SrAl4O7 [C2/c], holes by HSE06 + spin-orbit coupling -> thermoelectric power (TEP) at 900 K with doping of 1e+18 per cubic centimetre 732 uV/K, thermoelectric power (TEP) at 900 K with doping of 1e+19 per cubic centimetre 533 uV/K, thermoelectric power (TEP) at 900 K with doping of 1e+20 per cubic centimetre 334 uV/K, thermoelectric power (TEP) at 900 K with doping of 1e+21 per cubic centimetre 123 uV/K
FeGa3 (iron trigallide) [No. 136] by r2SCAN meta-GGA -> hole Fröhlich coupling constant 0.60, Fröhlich α for electrons 0.40
Ti6C3N2 [No. 12] by r2SCAN meta-GGA -> minimum Ti–C interatomic distance 2.03 angstrom, minimum Ti–N interatomic distance 2.11 angstrom
SrCrVO5 [No. 15], at 300 K by r2SCAN+U -> κ_L along a 4.3 W m-1 K-1, lattice thermal conductivity along the b axis 3.8 W m-1 K-1, κ_ph ∥ c 4.3 W m-1 K-1
ScAu2 [I4/mmm] by PBEsol + spin-orbit coupling -> a-axis resistivity at 300 K 10 μΩ-cm, ρ (I ∥ c) at 300 K 15 μΩ-cm
MgCo2SbO6 [R3], at 300 K by r2SCAN+U -> κ_L along a 16 W m-1 K-1, lattice thermal conductivity along the b axis 16 W m-1 K-1, κ_ph ∥ c 11 W m-1 K-1
LiCaMgSiN3 [No. 12], at 600 K by r2SCAN meta-GGA -> κ_L along a 3.5 W m-1 K-1, lattice thermal conductivity along the b axis 2.8 W m-1 K-1, κ_ph ∥ c 3.3 W m-1 K-1
AgZn2BO4 [No. 121], at 600 K by r2SCAN meta-GGA -> intragrain lattice thermal conductivity along a for a grain size of 100 nm 2.7 W m-1 K-1, lattice thermal conductivity κ_L of an individual 100 nm crystallite along the b axis 2.7 W m-1 K-1, intragranular κ_lat along the c axis (grain size 100 nm) 1.9 W m-1 K-1
KSb(PO4)2 [No. 148], p-type transport by HSE06 + spin-orbit coupling -> peak relaxation-time-normalized power factor at 300 K 17 ×10¹⁰ W/(m K² s), peak relaxation-time-normalized power factor at 600 K 23 ×10¹⁰ W/(m K² s), peak relaxation-time-normalized power factor at 900 K 21 ×10¹⁰ W/(m K² s)
rhombohedral Sb2Se3 [R-3m] by r2SCAN+rVV10 -> dω/dP of the highest-frequency phonon 2.8 cm-1/GPa, Grüneisen parameter of the highest-frequency mode 0.42, smallest Gruneisen parameter of phonon modes at 50 cm-1 and above -0.06, volumetric elastic modulus 32 GPa; vs experimental value: Sb2Se3 (Pnma): bulk modulus = 30 GPa (powder, pressure-volume equation of state)
orthorhombic perovskite sodium magnesium hydride by r2SCAN meta-GGA -> dω/dP of the highest-frequency phonon 31.3 cm-1/GPa, Grüneisen parameter of the highest-frequency mode 0.85, smallest Gruneisen parameter of phonon modes at 50 cm-1 and above 0.39, volumetric elastic modulus 41 GPa
BaSnGe3O9 [No. 188] by r2SCAN meta-GGA -> ordinary index of refraction n_o (E ⊥ c) 1.743, refractive index n_c (E ∥ c) 1.738